Task: estimate the LDA result for a two-dimensional structure of ordered In0.5Ga0.5S (+2% equibiaxial in-plane strain).
Answer: min. optical phonon freq. at Γ (imag. as negative) 54.03 cm-1

Q: What does PBE give for Cu1 O1 Pd1 Se1 (Cm)?
A: The near-Fermi-level density of states (DOS, window half-width ≈ 0.4 eV) is 0.592 states/eV per atom.

Q: What does PW91 give for Co1 Ru1 Si2 (P4/mmm) (pressure: 3 GPa)?
A: The volume per atom is 11.7 A^3/atom.

Task: estimate the SCAN result for H2 Na5 P6 Sb5 (Cm).
Answer: calculated band-gap energy 0.51 eV

Task: estimate the PET-OMat-S (machine-learned potential) result for tantalum monophosphide (P-6m2) ((0001) in-plane biaxial strain of +2.4%, no out-of-plane cell relaxation) (remark: without LO-TO splitting).
Answer: highest optical phonon frequency at Γ 349 cm-1
In the lab, unstrained TaP (I41md) shows a highest zone-centre phonon of 411 cm⁻¹ (single crystal, Raman at room temperature).

Task: estimate the PBE result for a two-dimensional structure of O2 Pb1 Zn1.
Answer: ⟨d_NN⟩ 2.115 Å, height difference Δz between the highest and lowest atoms 1.634 Å, unit cell dimension a 3.993 Å and mean Zn-site bond distance (CN = 4) 2.040 Å

Task: estimate the LAK result for CuAl2-type Ta2Ni (I4/mcm).
Answer: calculated band-gap energy 0.00 eV
Measurements on it find a band gap of 0 eV (C16, a metal, no gap).

Q: What does PBE give for SrZrO2Te (P4/mmm) (remark: doubtful)?
A: The directionally averaged hole effective mass (harmonic mean) is 1.848 m_e.

Q: What does PBE give for Cd2 Cu1 Mn1 (P4/mmm) (+1.2% (001) biaxial strain)?
A: The volume per atom is 17.3 A^3/atom.

Q: What does LDA give for Al2 As1 Bi2 In1 (Cm) (remark: doubtful: it includes the strain energy of another functional's geometry)?
A: The E_form is -0.06 eV atom⁻¹.

Q: What does AM05 give for Hf1 Pd1 Si1 W1 (Pmmm) (pressure: 5 GPa)?
A: The near-Fermi-level density of states (DOS, window half-width ≈ 0.2 eV) is 0.554 states/eV per atom.

Q: What does PBEsol give for CuAu-ordered In0.5Ga0.5Sb?
A: The unit cell dimension a is 4.463 Å, the length of lattice vector c is 6.334 Å, the mass density is 5.633 g/cc, the ⟨d_NN⟩ is 2.706 Å, the shortest bond length from In to its first coordination sphere is 2.801 Å and the distance from In to its farthest first-shell neighbor is 2.801 Å.